| Compound | Space group | Case | expt. | Functional | Remark | Result |
|---|---|---|---|---|---|---|
| C4F6 | R-3m | at 3 GPa | - | HSE06+D3 | - | unit-cell parameter a 7.214 Å; c-axis lattice parameter 7.684 Å; mass density 2.331 g/cm^3; average nearest-neighbor distance 1.309 Å; minimum first-shell distance around F 1.340 Å; maximum distance from F to its first-shell neighbors 1.340 Å |
| LuAgS2 | I4_1md | - | - | BLYP+D3 | doubtful | harmonic mean of the directional hole effective masses 0.508 m_0 |
| WNbSeTe3 | P3m1 | +1.5% [1-100]/[11-20] shear strain | - | r²SCAN+rVV10 | - | average nearest-neighbor distance 2.713 Å; minimum first-shell distance around W 2.583 Å; maximum distance from W to its first-shell neighbors 2.732 Å |
| AgGa2S3Br | Cm | - | - | DD-r²SCANH | - | calculated minimum vertical band gap 2.966 eV |
| perfluoropentacene | P2_1/c | - | volume = 11.07 Å³/atom (173 K, diffraction) | HSE06+D3 | - | atomic volume 11.2 Å³/atom |
| PuIn2 | Fd-3m | - | - | DFT (r2SCAN) | - | magnetization M 1.98 μ_B/atom |
| Rb2K2CdBi2 | R-3m | - | - | SevenNet-l3i5 (machine-learned potential) | - | atomic volume 51.9 Å³/atom |
| NaMgSb | P4/nmm | -1% uniaxial strain along [110] | - | HSE06@PBE | - | calculated bandgap 1.55 eV |